Computed values

LaScO3 (P3m1)
functional: GGA-PBE
average volume per atom: 14.1 Å³ per atom
experiment: LaScO3 (Pnma): volume = 13.31 Å³/atom (diffraction)

LaScTa2O8 (P2), on the lattice of YScTa2O8
functional: GGA-PBE
remark: doubtful
hole effective mass (harmonic mean over directions): 1.732 m_0

Pt3Cd3Sn2 (Pm), (001) in-plane biaxial strain of -3%, no out-of-plane cell relaxation
functional: GGA-PBEsol
remark: doubtful
strain energy E_s: 33.91 meV per atom

Ga4NPAs2 (Ama2)
functional: PET-OMAD-S+D3(BJ) (machine-learned potential)
formation enthalpy: -0.30 eV atom⁻¹